| Compound | Space group | Case | Functional | Remark | Result | experiment |
|---|---|---|---|---|---|---|
| AlPdMg₂ | F4̄3m | lattice fixed to that of Li₂PdAl | vdW-DF | - | density of states within about 0.2 eV of the Fermi energy 0.233 states/eV per atom; average electron speed at the Fermi level 10.68 10⁵ m/s | - |
| Tl2WCl6 | Fm-3m | - | PBE | - | density of states within about 0.2 eV of the Fermi energy 1.213 states/eV per atom; Voigt–Reuss–Hill shear modulus 5.18 GPa; Hill Young's modulus EH 13.73 GPa; elastic tensor component C11 17.97 GPa; elastic tensor component C12 10.76 GPa; elastic tensor component C44 6.60 GPa | - |
| MnNi2SnS6 | Cm | -1.5% biaxial strain in the (001) plane | rev-vdW-DF2 | - | density of states within about 0.2 eV of the Fermi energy 0.553 states/eV per atom; strain energy per atom 4.421 meV per atom; mean in-plane normal stress in the tension-positive convention -2.706 GPa | - |
| NiRu | R3̄m | - | PBEsol | - | density of states within about 0.2 eV of the Fermi energy 1.484 states/eV per atom; average electron speed at the Fermi level 3.086 10⁵ m/s; isotropically averaged Drude plasma energy 6.505 eV; in-plane Drude plasma frequency 6.990 eV; intraband plasma frequency ωp (E ∥ c) 5.405 eV; direction-averaged ρλ 4.711 10⁻¹⁶ Ω m² | - |
| Co₃Ru₃TiTa | P4mm | -2% biaxial strain parallel to (001) | SCAN | - | density of states within about 0.2 eV of the Fermi energy 1.086 states/eV per atom | - |
| WNbSe₂Te₂ | P3m1 | - | LDA | - | density of states within about 0.2 eV of the Fermi energy 0.572 states/eV per atom | - |
| NbHfTiN₃ | P3m1 | - | RPBE | - | density of states within about 0.2 eV of the Fermi energy 0.387 states/eV per atom | - |
| CsNS | Amm2 | - | PBEsol | - | density of states within about 0.2 eV of the Fermi energy 0.852 states/eV per atom; average electron speed at the Fermi level 3.182 10⁵ m/s | - |
| ordered Ta₀.₅Nb₀.₅C | P4/mmm | - | r2SCAN | - | density of states within about 0.2 eV of the Fermi energy 0.323 states/eV per atom; average electron speed at the Fermi level 8.887 10⁵ m/s | - |
| PdNiSi2 | Pmn21 | +0.5% uniaxial strain along [001] | r2SCAN | doubtful: the average over energy may be far from the value at the Fermi level itself, and can even change the other way | density of states within about 0.2 eV of the Fermi energy 0.278 states/eV per atom | - |
| Zn2C | Pnnm | - | AM05 | - | density of states within about 0.2 eV of the Fermi energy 0.099 states/eV per atom | - |
| PdPt₃Ge₂Si₂ | Pm | ε_[100] = -1.6%, uniaxial | PBEsol | - | density of states within about 0.2 eV of the Fermi energy 0.246 states/eV per atom; strain energy per atom 2.078 meV per atom; uniaxial tensile stress (negative in compression) -2.775 GPa | - |
| TiWO₄ | I4̄m2 | +3% biaxial strain parallel to (001) | rSCAN | - | density of states within about 0.2 eV of the Fermi energy 0.412 states/eV per atom; strain energy per atom 38.99 meV per atom; mean in-plane normal stress in the tension-positive convention 18.23 GPa | - |
| TiNbO4 | I-4m2 | +1.6% biaxial strain in the (001) plane, other dimensions held | PBEsol | - | density of states within about 0.2 eV of the Fermi energy 0.619 states/eV per atom; spin polarisation near the Fermi level 71.03 %; largest atomic spin magnetic moment 0.362 Bohr magnetons | - |
| Sn3Bi2 | Pn-3m | at 2 GPa | PBEsol | doubtful: the k-mesh, or the interpolation on it, may be too coarse | density of states within about 0.2 eV of the Fermi energy 0.302 states/eV per atom | - |
| PtHfSi₂ | Pmn2₁ | - | PBEsol | - | density of states within about 0.2 eV of the Fermi energy 0.289 states/eV per atom | - |
| InTh₂ | I4/mcm | - | optB88-vdW | - | density of states within about 0.2 eV of the Fermi energy 1.083 states/eV per atom | - |
| B20 manganese monosilicide | P2₁3 | +1% biaxial strain parallel to (001) | PBE | - | density of states within about 0.2 eV of the Fermi energy 0.613 states/eV per atom; spin polarisation near the Fermi level -51.30 %; largest atomic spin magnetic moment 1.025 Bohr magnetons | unstrained MnSi (cubic B20, P213): ordered moment = 0.4 μB (for Mn, 0 K) |
| ZnAu₃ | Pm3̄m | - | r2SCAN | - | density of states within about 0.2 eV of the Fermi energy 0.301 states/eV per atom; average electron speed at the Fermi level 10.47 10⁵ m/s | - |
| Si4C3Ge | P3m1 | - | r2SCAN+rVV10 | - | density of states within about 0.2 eV of the Fermi energy 0.192 states/eV per atom | - |
| RuCuZn4 | P6/mmm | - | PW91 | - | density of states within about 0.2 eV of the Fermi energy 0.426 states/eV per atom | - |
| MnP-type nickel germanide | - | shear strain of +1.12% between the [001] and [010] directions | SCAN | doubtful: the k-mesh, or the interpolation on it, may be too coarse | density of states within about 0.2 eV of the Fermi energy 0.285 states/eV per atom | - |
| Ga₂NP | P3m1 | under biaxial strain of -3% in the (0001) plane, other dimensions fixed | PBE | - | density of states within about 0.2 eV of the Fermi energy 0.089 states/eV per atom; strain energy per atom 23.23 meV per atom; mean in-plane normal stress in the tension-positive convention -8.117 GPa | - |
| TaC (tantalum carbide) | P6̄m2 | lattice fixed to that of TaN | PBEsol | - | density of states within about 0.2 eV of the Fermi energy 0.715 states/eV per atom; average electron speed at the Fermi level 4.189 10⁵ m/s | - |
| Mn₂Ni₃Pd₃N₂ | P4mm | - | r2SCAN | - | density of states within about 0.2 eV of the Fermi energy 0.590 states/eV per atom; spin polarisation near the Fermi level -49.69 %; largest atomic spin magnetic moment 4.356 Bohr magnetons | - |
| SnNi₆GeSi | P6̄ | - | PBE | - | density of states within about 0.2 eV of the Fermi energy 0.293 states/eV per atom | - |
| Zr4Al2SbP | Pm | - | r2SCAN | - | density of states within about 0.2 eV of the Fermi energy 0.305 states/eV per atom | - |
| PbMgCu₄ | P6̄m2 | at 10 GPa | SCAN | - | density of states within about 0.2 eV of the Fermi energy 0.157 states/eV per atom | - |
| WN | P63mc | - | PBEsol | - | density of states within about 0.2 eV of the Fermi energy 0.668 states/eV per atom | - |
| La2CoAlO6 | P4/mmm | at 5 GPa | PBE | - | density of states within about 0.2 eV of the Fermi energy 0.310 states/eV per atom; spin polarisation near the Fermi level -65.15 %; largest atomic spin magnetic moment 0.538 Bohr magnetons | - |
| NbTiPb₂O₆ | P4/mmm | - | PBE | - | density of states within about 0.2 eV of the Fermi energy 0.240 states/eV per atom | - |
| ordered NbSe₁.₅Te₀.₅ | - | atomically thin sheet, biaxial in-plane strain ε = +3% | rev-vdW-DF2 | - | density of states within about 0.2 eV of the Fermi energy 0.876 states/eV per atom | - |